Calculated properties

InZnAsSe (Pmn2₁) by r2SCAN => compression modulus 59 GPa
BiPbBa₂O₆ (C2/m) by r2SCAN, with independent particles => film extinction coefficient at 193 nm 0.65, n_film(193 nm) 1.98, thickness for OD 3 at 193 nm 161 nm
BaPd4Tl2 (I4/mcm) by r2SCAN => ΔE_f -0.44 eV per atom
AlZn₂O₂N (Cmc2₁) by r2SCAN => density 5.01 g/cc, energy relative to the most stable decomposition products 37 meV atom⁻¹, cohesive energy E_c 4.49 eV per atom
Pt₁₂Th₃Sm (P4/mmm) by r2SCAN (remark: 4f moments left out) => magnetic moment per atom 0.00 μ_B/atom
LiAgO (I4/mmm) by r2SCAN => optical dielectric constant calculated with r2SCAN 5.13
zinc-blende ZnS (F4̄3m), temperature: 300 by r2SCAN+rVV10 => largest eigenvalue of κ_lat (r2SCAN, phonon BTE, T = 300 K) 38.61 W m-1 K-1, r2SCAN-BTE orientationally averaged lattice thermal conductivity at room temperature in the isotopically pure limit 44.44 W m-1 K-1, 4-phonon to total scattering rate ratio for heat-carrying modes (phonon BTE, r2SCAN, 300 K) 20.6 %, cutoff MFP giving half of the total lattice thermal conductivity at room temperature by the BTE with the r2SCAN meta-GGA 308.2 nm, lattice thermal conductivity along the a axis at room temperature from the Boltzmann transport equation with r2SCAN 38.61 W m-1 K-1, κ_L along b at room temperature (r2SCAN, phonon BTE) 38.61 W m-1 K-1; vs experimental value: thermal conductivity 26.4 W/(m K) (zincblende, 273 K, natural mineral)
Sn3Te2Se (P-3m1) by r2SCAN+rVV10 => modulus of rigidity (G) 32 GPa, Young modulus 79 GPa
Cu3InTe4 (P-4m2) by r2SCAN => cell volume per atom 27.5 Å3/atom
Li2TiTeO6 (Pnn2) by HSE06 => calculated energy gap 4.24 eV; vs experimental value: band gap 3.67 eV
Sc₂Se₂S (C2/m) by HSE06 => magnetic moment per atom 0.00 μ_B/atom
GaGd₃S₆ (Cmc2₁) by r2SCAN => ΔE_f -1.99 eV per atom
BaGeSi3O9 (P-6c2) by r2SCAN, for one domain at 0 K => magnitude of the longitudinal piezoelectric coefficient d_33 along c 0.0 pC/N
rock-salt magnesium sulfide by HSE06 => calculated min. direct gap 4.82 eV
SnO₅Se (C2/c) by r2SCAN+rVV10 => magnetic moment per atom 0.00 μ_B/atom
PrCaSi₃ (P2₁/m) by r2SCAN => density 3.94 g/cc, energy relative to the most stable decomposition products 67 meV atom⁻¹, DOS at E_F 0.36 per eV per atom